Computed values

- trigonal LiNbS$_2$ (P$\bar{3}$m1, #164): GGA-PBE N(E) within ~0.4 eV of E$_F$ 0.328 states/eV per atom
- MgAl2 (Fd-3m), +0.75% biaxial strain in the (001) plane: MEAM (force field) energy relative to the unstrained structure 0.544 meV per atom, mean in-plane stress σ$_∥$ (positive = tensile) 0.607 GPa
- tetragonal Zn$_2$TiSiO$_6$ (P4/mmm, #123): GGA-PBEsol calculated band gap 0.00 eV
- hexagonal ZnS, started as wurtzite: GGA-PBE average volume per atom 20.2 Å^3/atom [observed: volume 19.81 Å³/atom (diffraction)]